Simulation summary

[r2SCAN] Nb3WC4 in R-3m: energy of formation = -0.47 eV per atom
[PBEsol] Co2NiSi3(11-20) surface in #164, 7.8 Å slab: calculated band gap = 0.00 eV
[PBEsol] Ti5Ga3(101) surface in #140, 6.6 Å slab: work function = 3.88 eV
[PBEsol] TiRh2Ni in #123, neutral nickel antisite on the rhodium site, 32-atom supercell: density of states within about 0.4 eV of the Fermi level = 0.887 states/eV per atom
[r2SCAN+rVV10] LiCa2RuO6 in #14: density of states within about 0.4 eV of the Fermi level = 0.333 states/eV per atom, spin polarisation near the Fermi level = 81.34 %, largest spin moment on one atom = 0.628 μB
[r2SCAN+rVV10] NbNiTe5 in P21/m: density of states within about 0.4 eV of the Fermi level = 0.324 states/eV per atom
[HSE06] Pd3NiSb8 in #148, neutral antimony antisite on the palladium site, 24-atom supercell: density of states within about 0.4 eV of the Fermi level = 0.318 states/eV per atom
[HSE06] In2GaAl3P6 in #6, neutral vacancy on the phosphorus sublattice (next to 3 Al and 1 Ga), 24-atom supercell: calculated widest gap near the Fermi level = 0.415 eV, calculated gap between filled and empty levels = 0.000 eV
[r2SCAN] La4Cu2O(100) surface in #139, 7.4 Å slab: density of states within about 0.2 eV of the Fermi level = 1.110 states/eV per atom
[vdW-DF-cx] Bi3InSb2Te9, hafnium-on-antimony substitution (site 2 of 2) in a sheet, 1/4 substitution (remark: doubtful): work function = 4.63 eV
[HSE12] SnZnS2, atomically thin sheet (remark: doubtful): ionization potential = 6.55 eV
[PBEsol] Al3GaS4Se2 in Cm (remark: doubtful): hole mass (harmonic mean over directions) = 1.907 m_e
[PET-OMat-S (machine-learned potential)] PrAuAl in Pnma: energy of formation = -0.75 eV per atom
[MACE-MPA-0 (machine-learned potential)] chlorargyrite (silver chloride): volume = 22.3 Å³ per atom [experiment: volume 21.33 Å³/atom (diffraction)]
[HSE06] La2Pd4BiSb3 in #115, copper-on-palladium substitution (site 2 of 3), 1/16 substitution: density of states within about 0.4 eV of the Fermi level = 0.335 states/eV per atom
[PBEsol] NbMo7 in #123, tungsten-on-niobium substitution, 1/4 substitution: density of states within about 0.4 eV of the Fermi level = 0.569 states/eV per atom
[HSE06] Ti6Rh7Al16 in #225, germanium-on-aluminum substitution (9-fold site), 1/16 substitution: substitution energy = -0.15 eV
[LDA+SOC] Ir8Co in #139: density of states within about 0.2 eV of the Fermi level = 1.024 states/eV per atom
[AM05] Ca2Pt4Zn3Ga in #115: density of states within about 0.4 eV of the Fermi level = 0.319 states/eV per atom
[r2SCAN] ordered Zr0.2Ti0.8Fe in #123: volume = 13.3 Å³ per atom
[HSE06] Ca3ScAu4 in #123, silver-on-gold substitution (14-fold site), 1/16 substitution: substitution energy = 0.92 eV
[GFN1-xTB (tight binding)] α-titanium(III) oxide, scandium-on-titanium substitution, 1/16 substitution: density of states within about 0.4 eV of the Fermi level = 1.839 states/eV per atom
[r2SCAN] Pt2BiSbSe2 in #6: energy of mixing from PtSbSe and PtBiSe in the Pmn21 structure = -0.546 meV/atom
[HSE06] AuAg5Zn6(100) surface in #12, 13.5 Å slab (remark: doubtful: the k-mesh, or the interpolation on it, may be too coarse): work function = 4.67 eV